BiGeO6Sb (P312) | Boltzmann equation in r2SCAN | r2SCAN BTE coherent share of κ_lat at 300 K 4.18 % | ratio of maximum to minimum directional lattice thermal conductivity at 300 K from the Boltzmann transport equation with the r2SCAN functional 1.45 | lattice contribution to the thermal conductivity along the least conducting axis at 300 K, calculated by solving the BTE with the r²SCAN functional 4.83 W m-1 K-1 | average phonon linewidth-to-frequency ratio at 300 K from the Boltzmann transport equation with r2SCAN 1.40 % | average κL (r2SCAN, 300 K) 6.27 W m-1 K-1
Mg2S3Zn (Cc) | r2SCAN+rVV10 | lowest optical phonon frequency ω_opt(Γ) 76 cm^-1 | highest Γ-point phonon frequency including LO–TO splitting 422 cm^-1
Ba3Lu4O9 (R32) | r2SCAN0 | theoretical bandgap 5.76 eV; vs measured: Ba3Lu4O9 (R3): band gap = 5.64 eV (powder, diffuse reflectance)
Ca2Cu2HfS5 (C2/m) | PBE0 | magnetic moment 0.00 μ_B/atom
Ni7Sn8 (P2/m) | r2SCAN with the coupling to phonons | γ (r2SCAN) 16.18 mJ/(mol K²)
NdScO3 (Pnma) | PBE0, of the electrons alone, at long wavelengths | birefringence 0.048 | refractive index (RI) 2.054; vs measured: NdScO3 (Pnma): refractive index = 2.15 (film, ellipsometry at 400 nm)
Nb2Pd8Pt (C2/m) | r2SCAN | rms Fermi velocity 2.47 10⁵ m/s | plasma frequency for light polarized along a 2.83 eV | ωp (E ∥ b) 2.69 eV | ħω_p,c 2.42 eV
TiPdSi (Pnma) | r2SCAN | bulk modulus K 179 GPa
Mo5Nb (Cmmm), (021) face | r2SCAN+rVV10 | surface formation energy 3.54 J/m2
CY3 (R-3m) | rev-vdW-DF2 | enthalpy of formation -0.21 eV atom⁻¹
Al5As3SSe2 (Pmm2), carriers: both | a model fitted to full electron-phonon transport (PBEsol, on bands fitted to HSE06's) | n-type PF_max (averaged over directions, model fitted to full electron-phonon matrix elements) 12 μW/(cm K²)
La4Te3 (I-43d) | r2SCAN | volume 32.0 A^3/atom
SrCa2Zn2 (Cmmm) | G0W0@r2SCAN | inelastic lifetime τ of 2 eV electrons in the G0W0 approximation 3.02 fs | G0W0 electron inelastic mean free path at 2 eV 1.2 nm | G0W0 electron inelastic mean free path at 5 eV 0.3 nm | hot-hole lifetime at 2 eV (G0W0) 1.9 fs | inelastic scattering length of holes at 2 eV in the G0W0 approximation 1.0 nm
In2Rh6Si (Fm-3m), (311) face | r2SCAN | E_vac − EF 4.68 eV
ZnAl2O4 spinel (Fd-3m) | r2SCAN0 | ε∞ 3.02 | lowest optical phonon frequency ω_opt(Γ) 201 cm^-1 | highest Γ-point phonon frequency including LO–TO splitting 861 cm^-1
La2Ni3ZnSi4 (P-4m2) | r2SCAN | plasma frequency anisotropy ωp,mid/ωp,max along the principal axes 0.87 | solar absorption efficiency of a flat surface 47 % | daylight transmittance at a film thickness of 10 nm 32 % | LSPR quality factor −ε′/ε″ (λ = 633 nm) 0.00 | reflectance (633 nm) 45 % | polarization-dependent reflectance difference (633 nm) 2 points
Al2GeTe (I-42d) | AMSET without the carriers' screening of phonons (r2SCAN's bands fitted to HSE06's, with spin-orbit coupling) | POP share of the total hole scattering rate at 600 K (pure crystal) 88 % | p-type power factor anisotropy at 600 K (AMSET, best-axis peak over worst-axis value at the same doping) 1.1 | peak thermoelectric power factor (PF) for holes along the most favorable axis calculated with AMSET at 600 K 30.9 μW/(cm K²) | hole conductivity σp from AMSET (10¹⁹ holes/cm³, 600 K) 76 S/cm | μp from AMSET at 600 K and 10¹⁹ holes/cm³ 48 cm² V⁻¹ s⁻¹
Al5O8Zn (F-43m) | PBEsol | magnetic moment 0.00 μ_B/atom
TlPaO3 (Pm-3m), (110) surface | PBEsol | surface formation energy 0.92 J/m2
minrecordite (C2CaO6Zn) | r2SCAN | magnetic moment 0.00 μ_B/atom
B2Fe5Y (P4/mmm), (112) face | r2SCAN | surface formation energy 1.07 J/m2
anti-Th3P4-type Nd4Sb3 | r2SCAN | ρph(300 K) along the best-conducting direction (r2SCAN) 140.61 μΩ-cm
Ru2Y5 (C2/c) | r2SCAN | D_calc 5.88 g/cm³ | energy relative to competing phases -6 meV/atom | cohesion energy 5.07 eV atom⁻¹ | Fermi-level density of states 0.78 per eV per atom
AlAu2Pd8 (C2/m) | r2SCAN | D_calc 12.62 g/cm³ | energy relative to competing phases 6 meV/atom | cohesion energy 4.22 eV atom⁻¹ | Fermi-level density of states 0.85 per eV per atom